First-principles data

Ru5Rh (P-6m2), (11-20) surface, 5.4 Å film
functional: SOGGA
remark: doubtful: it includes the strain energy of another functional's geometry
surface energy per unit area: 3.85 J/m²

cubic CrGeV6 (Pm-3), neutral vacant vanadium site (Va_V), 32-atom cell, from the pure elements
functional: GGA-PBEsol
E_form: 3.12 eV

orthorhombic Ir6Mo5Ta (Pmm2)
functional: GGA-PBEsol
cell volume per atom: 14.7 Å³/atom

orthorhombic As4CdCs2P2Zn7 (Fmm2)
functional: SevenNet-l3i5 (machine-learned potential)
cell volume per atom: 24.0 Å³/atom

hexagonal Al3As2P (P6_3mc)
functional: MACE-MPA-0 (machine-learned potential)
lowest optical phonon frequency at Γ (imaginary shown as negative): 45.86 1/cm

trigonal AuIn3Rh2Y3 (P31m), neutral In antisite on the Rh site (In_Rh), 27-atom cell, from the pure elements
functional: SCAN+rVV10
remark: doubtful: it includes the strain energy of another functional's geometry
E_form: 0.25 eV

rhombohedral AuHfN (R-3m), Ag-for-Au substitution (Ag_Au), 1 in 8
functional: r2SCAN+SOC
energy of substitution: 0.62 eV

orthorhombic Au2Ca2Cu (100) surface (Immm), 6.3 Å film
functional: r²SCAN
surface energy per unit area: 0.95 J/m²

orthorhombic AlHg2KS4 (I222), neutral Hg antisite on the Al site (Hg_Al), 32-atom cell
functional: GGA-PBEsol
remark: doubtful: the moment doesn't fit the electron count, so bands are partly filled on this k-mesh
total spin moment m_s of the cell: 0.580 μ_B
maximum local spin moment: 0.075 μ_B

monoclinic Cr2F14Na4NiPd (C2/m)
functional: GGA-PBEsol
remark: doubtful: a missing or small moment may come from starting with too little spin, or none
magnetic moment per atom: 0.27 μB/atom

2H-copper(I) aluminate (P6_3/mmc), Pb-for-Al substitution (Pb_Al), 25% Pb
functional: SCAN
calculated largest eigenvalue gap in the neighborhood of the Fermi level: 0.620 eV
calculated energy separation between the highest filled and lowest empty states: 0.000 eV

orthorhombic Al2Co2NbPt2Ti (C222)
functional: GGA-PBEsol
E_form: -0.64 eV atom⁻¹

monoclinic Ga4S3Te3 (Cm), 2D form, 1 layer
functional: r2SCAN+D3(BJ)+SOC
work function φ: 4.95 eV

orthorhombic Al2Ir3Rh3 (Pmmm)
functional: vdW-DF3-opt1
mean density of states in a window of roughly ±0.4 eV centred on E_F: 0.913 states/eV per atom

monoclinic SbSc4SnTe2 (P2/m), Br-for-Te substitution (Br_Te) (site 1 of 2), 12.5% Br
functional: HLE17
mean density of states in a window of roughly ±0.4 eV centred on E_F: 0.576 states/eV per atom

Sc7P3 (P63mc), neutral Sc vacancy (site 1 of 3), 40-atom cell
functional: r2SCAN+rVV10
mean density of states in a window of roughly ±0.4 eV centred on E_F: 0.869 states/eV per atom

tetragonal AsO8VY2 (I-4m2), neutral O self-interstitial (O_i), 36-atom cell, from the pure elements
functional: HSE
remark: doubtful: it includes the strain energy of another functional's geometry
E_form: 1.60 eV

NbIr (Pmma), (100) surface, 20.5 Å film
functional: rev-vdW-DF2
remark: doubtful: it includes the strain energy of another functional's geometry
surface energy per unit area: 2.53 J/m²

Ag2GeS2Se (Cmc21), (100) surface, 17.7 Å film
functional: r2SCAN+D3(BJ)
calculated smallest valence-to-conduction band gap at the same k-point: 1.212 eV

SnGe7Se8 (Pm)
functional: r2SCAN+rVV10
length of lattice vector a: 9.075 angstrom
lattice parameter b: 3.845 angstrom
cell parameter along the c axis: 11.04 angstrom

monoclinic strontium carbonate (P2_1/m)
functional: SevenNet-l3i5 (machine-learned potential)
remark: without LO-TO splitting
highest optical phonon frequency at Γ: 1422 1/cm
measured: SrCO3 (Pnma): highest zone-centre phonon 1546 cm⁻¹ (298 K, Raman spectroscopy)

tetragonal lanthanum cobalt oxyphosphide (100) surface (P4/nmm), 9.7 Å film
functional: GGA-PBEsol
average nearest-neighbour interatomic distance: 2.200 angstrom
film thickness measured between the outermost atomic centers: 8.189 angstrom
minimum nearest-neighbour distance: 2.085 angstrom

rhombohedral Ag2AuBiCa4 (R-3m)
functional: PET-OMat-S (machine-learned potential)
VRH shear modulus G: 18.26 GPa
Young's modulus E in the Hill approximation: 47.01 GPa
elastic tensor component C11: 65.20 GPa
elastic tensor component C12: 26.73 GPa
elastic tensor component C13: 23.96 GPa
elastic tensor component C33: 54.15 GPa

rhombohedral Ag16Al15Sn (R3m)
functional: GAM
remark: doubtful
mean density of states in a window of roughly ±0.4 eV centred on E_F: 0.274 states/eV per atom

1T-HfS2 (P-3m1), Si substituting for S, 1 in 18
functional: r2SCAN+D3(BJ)
remark: doubtful: the moment doesn't fit the electron count, so bands are partly filled on this k-mesh
calculated energy separation between the highest filled and lowest empty states: 0.000 eV

Na2CdSTe (P3m1), N substituting for S, 25% N
functional: AM05
total spin moment m_s of the cell: 1 μ_B
maximum local spin moment: 0.580 μ_B

hexagonal Au2In3Pd3 (P6_3/mcm), Ag-for-Au substitution (Ag_Au), 1 in 8
functional: r²SCAN
length of lattice vector a: 7.964 angstrom
cell parameter along the c axis: 5.483 angstrom
⟨d⟩ from the doped site to its 8 NNs: 2.842 angstrom
volumetric strain based on volume per atom: -0.099 %

monoclinic Ag6Pd2Pt (C2/m)
functional: r²SCAN
remark: doubtful
mean density of states in a window of roughly ±0.2 eV centred on E_F: 0.245 states/eV per atom

L12 MnPt3, Mg-for-Mn substitution (Mg_Mn), 1 in 8
functional: GGA-PBEsol
mean density of states in a window of roughly ±0.4 eV centred on E_F: 0.823 states/eV per atom
spin polarization around the Fermi energy: 32.28 %
total spin moment m_s of the cell: 28.6 μ_B
maximum local spin moment: 3.743 μ_B

rhombohedral perovskite lanthanum gallate, Hg-for-Ga substitution (Hg_Ga), 1 in 6
functional: r2SCAN+D3(BJ)-ATM
calculated largest eigenvalue gap in the neighborhood of the Fermi level: 2.957 eV
calculated energy separation between the highest filled and lowest empty states: 0.000 eV
measured: undoped LaGaO3 (orthorhombic perovskite, Pnma): band gap 4.4 eV

monoclinic CrCs4SSe3 (Cm)
functional: HSE
maximum local spin moment: 2.411 μ_B
alloy formation enthalpy from the I-42m parent compounds Cs4CrSe4 and Cs4CrS4: 0.301 meV per atom

trigonal F6HgKLi (P312)
functional: MS-PBEl
remark: doubtful: the average over energy may be far from the value at the Fermi level itself, and can even change the other way
mean density of states in a window of roughly ±0.4 eV centred on E_F: 0.609 states/eV per atom